Calculated properties

compound & symmetry & system & theory & remark & result & measured \\
\hline
orthorhombic Rb2PdSSe(100) & Cmc21 & slab thickness = 3.7 Å & r2SCAN+D3(BJ)-ATM & - & calculated smallest direct gap 1.011 eV & - \\
monoclinic BaTiO3 (barium titanium oxide) & C2/m & - & hybrid DFT (HSE06) & - & calculated smallest direct gap 5.495 eV & BaTiO3 (tetragonal, P4mm): smallest direct gap 3.13 eV (single crystal, 298 K, from k^2 extrapolation, optical absorption edge) \\
monoclinic Rb2Li2PbO4(010) & C2/m & slab thickness = 3.4 Å & hybrid DFT (HSE06) & - & calculated smallest direct gap 3.267 eV & - \\
Pd2SeS3 & Pc & - & EV93 & doubtful: the gap is so narrow that the bands may be crossed or inverted & calculated smallest direct gap 0.910 eV & - \\
monoclinic HfPt2S2Se4 & C2/m & isolated sheet, 1 monolayer & MS-PBEl & - & calculated smallest direct gap 1.461 eV & - \\
hexagonal BaZnGe(11-20) & P63/mmc & slab thickness = 8.8 Å & DFT (r2SCAN) & - & calculated smallest direct gap 0.246 eV & - \\
orthorhombic BaMgO2(010) & Pnma & slab thickness = 6.9 Å & hybrid DFT (HSE06) & doubtful: the cells may differ in a second way, such as a distortion that only some of them made, so their differences needn't come from the stated change & calculated smallest direct gap 3.296 eV & - \\
rhombohedral BaSrTe2(11-20) & R-3m & slab thickness = 9.6 Å & hybrid DFT (HSE06) & - & calculated smallest direct gap 2.561 eV & - \\
BaMgBiF & P4/nmm & - & DFT (PBEsol) & - & calculated smallest direct gap 0.973 eV & band gap 0.9 eV (LaOAgS-type (1111) tetragonal, powder, diffuse reflectance) \\
orthorhombic Ca2SnS4(100) & Pbam & slab thickness = 7.0 Å & hybrid DFT (HSE06) & - & calculated smallest direct gap 2.042 eV & - \\
monoclinic YGaI4 & C2/m & isolated sheet, 2 monolayers & hybrid DFT (HSE06) & - & calculated smallest direct gap 2.010 eV; hole effective mass (harmonic mean over directions) 0.523 m_e & - \\
Rb2PBr5 & - & (100) film, about 12 Å thick (on the ordered crystal's own axes), with Cl for the outermost Br & hybrid DFT (HSE06) & - & calculated smallest direct gap 3.079 eV & - \\
tetragonal GeSi3(100) & P-4m2 & H-capped slab of thickness 5.8 Å & DFT (r2SCAN) & - & calculated smallest direct gap 1.679 eV & - \\
orthorhombic MgCd2SSe2(010) & Imm2 & slab thickness = 12.6 Å & HLE17 & - & calculated smallest direct gap 2.458 eV & - \\
tetragonal PH4Br (phosphonium bromide) & P4/nmm & isolated sheet, 3 monolayers & PBEsol+D3(BJ) & - & calculated smallest direct gap 3.970 eV & - \\
monoclinic YHOSe & P21/m & - & hybrid DFT (HSE06) & - & calculated smallest direct gap 3.778 eV & - \\
orthorhombic MgCd2Se3 & Imm2 & - & HSEsol & - & calculated smallest direct gap 1.998 eV & - \\
cubic PbF3(001) & Fm-3m & slab thickness = 13.5 Å & r2SCAN+rVV10+SOC & - & calculated smallest direct gap 2.716 eV & - \\
aragonite CaCO3 & Pnma & (001) surface, 7.9 Å film & HISS & - & calculated smallest direct gap 6.335 eV & - \\
orthorhombic MgCdSSe(100) & Pmn21 & slab thickness = 10.4 Å & hybrid DFT (HSE06) & - & calculated smallest direct gap 3.167 eV & - \\
rhombohedral Lu2Te3 (lutetium sesquitelluride) & R-3 & (11-20) slab, slab thickness = 14.6 Å & hybrid DFT (HSE06) & - & calculated smallest direct gap 1.796 eV & - \\
orthorhombic Sr2BeP2(100) & Cmc21 & slab thickness = 7.9 Å & hybrid DFT (HSE06) & - & calculated smallest direct gap 1.513 eV & - \\
trigonal TlPtAsO6 & P312 & - & hybrid DFT (HSE06) & - & calculated smallest direct gap 2.115 eV & - \\
SnWMoS6 & Cm & sheet, 1 layer & HSE06+D3 & - & calculated smallest direct gap 1.168 eV & - \\